Simulation summary

Crystal & Symmetry & Case & Method & Remark & Result & expt. \\
\hline
Fe5CoPd2Ni2 & P4/mmm & -1% biaxial strain in the (001) plane & r²SCAN & - & electronic density of states near the Fermi level (within about 0.2 eV) 0.614 states/eV per atom; spin polarization near the Fermi level -56.00 %; highest spin magnetic moment among all atomic sites 3.220 Bohr magnetons; E(ε) − E(0) 1.198 meV/atom; mean in-plane stress σ$_∥$ (positive = tensile) -1.700 GPa & - \\
Mg$_2$AlSi$_2$ & Immm, #71 & +1.6% [010] uniaxial strain, lateral dimensions fixed & N12-SX & - & electronic density of states near the Fermi level (within about 0.2 eV) 0.278 states/eV per atom & - \\
Zr$_3$Ir$_2$Cu & P4/mmm, #123 & using the Zr$_3$Co$_2$Cu cell parameters & r²SCAN & - & electronic density of states near the Fermi level (within about 0.2 eV) 0.689 states/eV per atom & - \\
TiMnIrNi & P4$_2$/mmc, #131 & using the TiMnIrRu cell parameters & HSE03 & - & electronic density of states near the Fermi level (within about 0.2 eV) 0.366 states/eV per atom; spin polarization near the Fermi level 93.33 %; highest spin magnetic moment among all atomic sites 4.227 Bohr magnetons & - \\
Y3CuSe6 & P-1 & +3% uniaxial strain along [001] & LDA & - & electronic density of states near the Fermi level (within about 0.2 eV) 0.278 states/eV per atom; E(ε) − E(0) 3.451 meV/atom; σ (uniaxial, tension positive) 1.217 GPa & - \\
Fe4Al & I4/m & - & r²SCAN & - & electronic density of states near the Fermi level (within about 0.2 eV) 0.590 states/eV per atom; spin polarization near the Fermi level -44.89 %; highest spin magnetic moment among all atomic sites 2.682 Bohr magnetons & - \\
MnFe & Cmmm, #65 & -1.2% biaxial strain parallel to (010) & r²SCAN & doubtful: it relaxed to a cell whose proportions differ from the given one's by over 8% & electronic density of states near the Fermi level (within about 0.2 eV) 0.806 states/eV per atom; spin polarization near the Fermi level -60.30 %; highest spin magnetic moment among all atomic sites 3.602 Bohr magnetons; E(ε) − E(0) 29.11 meV/atom; mean in-plane stress σ$_∥$ (positive = tensile) -6.654 GPa & - \\
TaMoC$_2$ & P$\bar{6}$m2, #187 & +6.75% shear deformation between [0001] and [11$\bar{2}$0] & r²SCAN & - & electronic density of states near the Fermi level (within about 0.2 eV) 0.481 states/eV per atom; mean Fermi velocity ⟨v$_F$⟩ 3.870 10⁵ m/s; E(ε) − E(0) 23.96 meV/atom; shear component of the stress tensor 9.942 GPa & - \\
IrCuAl$_2$ & Cmme, #67 & uniaxial strain ∥ [010]: -0.8% & HSEsol & - & electronic density of states near the Fermi level (within about 0.2 eV) 0.050 states/eV per atom; E(ε) − E(0) 0.883 meV/atom; σ (uniaxial, tension positive) -2.682 GPa & - \\
LuAgSi & P-62m & +2.25% shear strain between [1-100] and [11-20] & PBEsol & - & electronic density of states near the Fermi level (within about 0.2 eV) 0.153 states/eV per atom; E(ε) − E(0) 1.848 meV/atom; shear component of the stress tensor 1.428 GPa & - \\
RuPtAgAl & F$\bar{4}$3m, #216 & - & AM05 & doubtful: the average over energy may be far from the value at the Fermi level itself, and can even change the other way & electronic density of states near the Fermi level (within about 0.2 eV) 1.153 states/eV per atom & - \\
Cr$_3$Pt$_4$Cu & P4/mmm, #123 & - & LDA & not the ground state & electronic density of states near the Fermi level (within about 0.2 eV) 1.058 states/eV per atom; spin polarization near the Fermi level 13.35 % & - \\
NiGeSe$_2$ & P4/nmm, #129 & - & LDA & - & electronic density of states near the Fermi level (within about 0.2 eV) 0.429 states/eV per atom & - \\
MnFe$_3$PtNi$_3$ & Cm, #8 & - & N12 & not the ground state & electronic density of states near the Fermi level (within about 0.2 eV) 1.297 states/eV per atom; spin polarization near the Fermi level -5.18 %; highest spin magnetic moment among all atomic sites 2.534 Bohr magnetons & - \\
CsCl-type CoSi & Pm-3m & - & PBEsol & - & electronic density of states near the Fermi level (within about 0.2 eV) 0.901 states/eV per atom; mean Fermi velocity ⟨v$_F$⟩ 2.449 10⁵ m/s; spin polarization near the Fermi level -54.25 %; highest spin magnetic moment among all atomic sites 0.473 Bohr magnetons & - \\
AuAlTeSe & P4mm, #99 & - & PBEsol & - & electronic density of states near the Fermi level (within about 0.2 eV) 0.240 states/eV per atom & - \\
AuRh$_7$ & Fm$\bar{3}$m, #225 & - & PBEsol & - & electronic density of states near the Fermi level (within about 0.2 eV) 1.618 states/eV per atom & - \\
Ta$_2$NiAs & P2$_1$/m, #11 & +2% biaxial strain parallel to (100) & PBEsol & - & electronic density of states near the Fermi level (within about 0.2 eV) 0.545 states/eV per atom; E(ε) − E(0) 11.56 meV/atom; mean in-plane stress σ$_∥$ (positive = tensile) 6.184 GPa & - \\
MgNi5Sn & P4/mmm & - & rVV10 & - & electronic density of states near the Fermi level (within about 0.2 eV) 1.278 states/eV per atom; G$_{VRH}$ 41.86 GPa; E$_{VRH}$ 113.0 GPa; elastic tensor component C$_{11}$ 143.3 GPa; elastic tensor component C$_{12}$ 120.3 GPa; elastic tensor component C$_{13}$ 104.2 GPa & - \\
BaMg$_5$Au$_2$ & Immm, #71 & - & vdW-DF-C09 & - & electronic density of states near the Fermi level (within about 0.2 eV) 0.572 states/eV per atom & - \\
TaNbMo$_2$ & Pmmm, #47 & under biaxial strain of -3% in the (010) plane, other dimensions fixed & r²SCAN & - & electronic density of states near the Fermi level (within about 0.2 eV) 0.592 states/eV per atom; mean Fermi velocity ⟨v$_F$⟩ 7.579 10⁵ m/s; E(ε) − E(0) 48.92 meV/atom; mean in-plane stress σ$_∥$ (positive = tensile) -17.02 GPa & - \\
HfPt$_3$Si$_4$ & Pm, #6 & using the HfNi$_3$Si$_4$ cell parameters & LDA & - & electronic density of states near the Fermi level (within about 0.2 eV) 0.270 states/eV per atom & - \\
Ru$_2$NiPdSi$_2$ & P4/mmm, #123 & - & PBEsol & - & electronic density of states near the Fermi level (within about 0.2 eV) 0.821 states/eV per atom; G$_{VRH}$ 90.97 GPa; E$_{VRH}$ 240.6 GPa; elastic tensor component C$_{11}$ 321.4 GPa; elastic tensor component C$_{12}$ 180.5 GPa; elastic tensor component C$_{13}$ 171.1 GPa & - \\
SrMg$_2$Ag$_4$ & I4/mmm, #139 & +3% [110] uniaxial strain, lateral dimensions fixed & PBEsol & doubtful & electronic density of states near the Fermi level (within about 0.2 eV) 0.340 states/eV per atom & - \\
Ca$_2$NbO$_4$ & I4/mmm, #139 & - & HSE06 & - & electronic density of states near the Fermi level (within about 0.2 eV) 0.357 states/eV per atom & - \\
Pd2NiSn4 & C2/m & - & PBEsol & - & electronic density of states near the Fermi level (within about 0.2 eV) 0.384 states/eV per atom & - \\
KCu$_4$S$_3$ & P4/mmm, #123 & under biaxial strain of +2% in the (001) plane, other dimensions fixed & HSE06 & doubtful: the k-mesh, or the interpolation on it, may be too coarse & electronic density of states near the Fermi level (within about 0.2 eV) 0.363 states/eV per atom; E(ε) − E(0) 4.299 meV/atom; mean in-plane stress σ$_∥$ (positive = tensile) 1.484 GPa & - \\
Cs2LiVI6 & P-3m1 & - & LAK & - & electronic density of states near the Fermi level (within about 0.2 eV) 0.697 states/eV per atom; spin polarization near the Fermi level 99.72 %; highest spin magnetic moment among all atomic sites 2.071 Bohr magnetons & - \\
LaFeO$_3$ (lanthanum orthoferrite) & Pm$\bar{3}$m, #221 & - & AM05 & - & electronic density of states near the Fermi level (within about 0.2 eV) 0.477 states/eV per atom; spin polarization near the Fermi level -62.65 %; highest spin magnetic moment among all atomic sites 2.234 Bohr magnetons & LaFeO3 (Pnma): ordered moment 3.77 μB (powder, for Fe, time-of-flight neutron diffraction) \\
HfZr$_4$CN$_4$ & R3m, #160 & - & rMS-RPBEl & - & electronic density of states near the Fermi level (within about 0.2 eV) 0.308 states/eV per atom & - \\
Sc$_2$NiGa & P4/mmm, #123 & - & r²SCAN & - & electronic density of states near the Fermi level (within about 0.2 eV) 0.551 states/eV per atom; mean Fermi velocity ⟨v$_F$⟩ 4.229 10⁵ m/s; Poisson's ratio (Hill) 0.300; polycrystalline longitudinal elastic wave velocity v$_l$ 5.519 km s⁻¹; transverse sound velocity v$_t$ of the polycrystalline aggregate 2.952 km s⁻¹; Θ$_D$ (elastic) 380.3 K & - \\
FeCoSi & P3m1, #156 & - & SOGGA11 & - & electronic density of states near the Fermi level (within about 0.2 eV) 0.844 states/eV per atom; spin polarization near the Fermi level -30.90 %; highest spin magnetic moment among all atomic sites 2.491 Bohr magnetons & - \\